Computed values

BiMn2SbO6 [R3], spins ferromagnetic by hybrid DFT (HSE06) -> total magnetic moment per atom 0.80 Bohr magnetons per atom
hcp Ni, uniaxial ε_[11̄00] = +1.6%, ε_⊥ = 0 by DFT (LDA) -> total magnetic moment per atom 0.65 Bohr magnetons per atom; vs experiment: unstrained Ni (Fm-3m): saturation moment per atom 0.605 μB
V₃Sb₂Se₃ [#189], +2.4% axial strain in the [0001] direction by DFT-PBEsol -> total magnetic moment per atom 0.44 Bohr magnetons per atom
Gd₄ZrNiBi₉ [#13] by PBE+U -> total magnetic moment per atom 0.00 Bohr magnetons per atom
LaFeO₂S [#123] by DFT-PBE -> total magnetic moment per atom 0.67 Bohr magnetons per atom
Na₂NiCrF₇ [#74] by DFT (r2SCAN) -> total magnetic moment per atom 0.45 Bohr magnetons per atom
MnFe₅Sn₂Ge₂ [#8] by revTPSS -> total magnetic moment per atom 1.13 Bohr magnetons per atom
KMn₂F₇ [#65] by DFT (r2SCAN) -> total magnetic moment per atom 0.00 Bohr magnetons per atom
CoAg [P-6m2], -2.4% uniaxial strain along [11-20] by DFT-PBEsol -> total magnetic moment per atom 0.84 Bohr magnetons per atom
L12 Ni₃Au by WC -> total magnetic moment per atom 0.41 Bohr magnetons per atom; vs experiment: Ni0.75Au0.25 (alloy, Fm-3m): saturation moment per atom 0.32 μB (quenched solid solution, from saturation magnetisation extrapolated to 0 K)
MoReS₃Se [#156] by r²SCAN+D3(BJ)-ATM -> total magnetic moment per atom 0.09 Bohr magnetons per atom
Cs₂NaCoF₆ [#166] by r²SCAN+rVV10 -> total magnetic moment per atom 0.40 Bohr magnetons per atom
Sr₃Fe₂O₅Cl₂ [#139] by PBE+D3(BJ) -> total magnetic moment per atom 0.64 Bohr magnetons per atom
LaMn₃Si₂ [#191], ferromagnetically ordered by WC -> total magnetic moment per atom 0.86 Bohr magnetons per atom
cubic perovskite SrCoO3 [Pm-3m] by LDA+U -> total magnetic moment per atom 0.58 Bohr magnetons per atom; vs experiment: saturation moment per atom 0.5 μB (cubic perovskite)
TiTaO4 [Cmmm] by DFT (LDA) -> total magnetic moment per atom 0.00 Bohr magnetons per atom
Co2Ag3Al [P2/m] by DFT (LDA) -> total magnetic moment per atom 0.23 Bohr magnetons per atom
ErVC2 [R-3m], on the lattice of ErNbC2 by DFT (r2SCAN) (remark: doubtful: the cell isn't fully relaxed) -> total magnetic moment per atom 0.71 Bohr magnetons per atom
SbVSe₄ [#187], ferromagnetically ordered by DFT (LDA) -> total magnetic moment per atom 0.10 Bohr magnetons per atom
Mn₂Au₃Ni₃ [#115] by DFT-PBE -> total magnetic moment per atom 1.16 Bohr magnetons per atom
Ca3Cr4Ga4 [I-43m] by DFT-PBE -> total magnetic moment per atom 0.00 Bohr magnetons per atom
MnI2 [P-3m1], at 6 GPa by DFT (r2SCAN) (remark: not the ground state) -> total magnetic moment per atom 1.67 Bohr magnetons per atom
MnFe₂Ni₃ [#123], biaxial ε_∥ = -1.6%, (001) plane by DFT (LDA) -> total magnetic moment per atom 0.92 Bohr magnetons per atom
Pb₂TiRuO₆ [#25] by hybrid DFT (HSE06) -> total magnetic moment per atom 0.20 Bohr magnetons per atom